[PBEsol] Y₂Au₃Si [Pmm2, no. 25], (100)-plane biaxial strain: +0.5%: density of states N(E) averaged over approximately E_F ± 0.2 eV = 0.466 states/eV per atom, mean in-plane stress σ_∥ (positive = tensile) = 1.288 GPa
[r²SCAN+D3(BJ)] C6H11NO2 [P-1], +1% uniaxial strain along [010] (remark: doubtful: a label or description may not fit the structure that was computed): mean transverse normal strain = -0.255 %
[PET-OMAD-S (machine-learned potential)] CV2 [P-3m1]: atomic volume = 10.6 Å³ per atom; vs lab value: CV2 (Pbcn): volume = 10.99 Å³/atom (diffraction)
[PET-OMAD-S (machine-learned potential)] YSc₂As₃ [I4/mmm, no. 139], same cell size and shape as YSc₂Sb₃: polycrystalline shear modulus in the Voigt-Reuss-Hill approximation = 32.16 GPa, Young's modulus (Voigt–Reuss–Hill average) = 74.37 GPa, elastic stiffness constant C11 = 82.22 GPa, elastic stiffness constant C12 = 9.86 GPa, elastic stiffness constant C13 = 17.86 GPa, elastic stiffness constant C33 = 69.01 GPa
[vdW-DF2] Sr₄CrFeO₆ [C2/m, no. 12], uniaxially strained by -1.6% along [001]: maximum spin magnetic moment on a single atom = 3.239 μ_B
[SevenNet-l3i5 (machine-learned potential)] MnAu₅Al [P4/mmm, no. 123]: bulk modulus B = 129 GPa
[PBEsol] Ni2Ag3 [Immm], on the lattice of Ni2Cu3: bulk modulus B = 512 GPa
[r²SCAN] Cd₂Si₂PAs₃ [P1, no. 1], P1 atomic arrangement with 58% mixed pairs: heat of formation = -0.11 eV/atom